Calculated properties

At the r2SCAN+D3 level, triclinic HfTeO₅ [No. 2] shows a mean atomic volume of 11.9 A^3/atom.
At the r2SCAN+D4 level, rhombohedral SiI₃ [No. 148] shows a mean atomic volume of 42.5 A^3/atom. Measurements on SiI3 (R-3) find a volume of 40.90 Å³/atom (173 K, diffraction).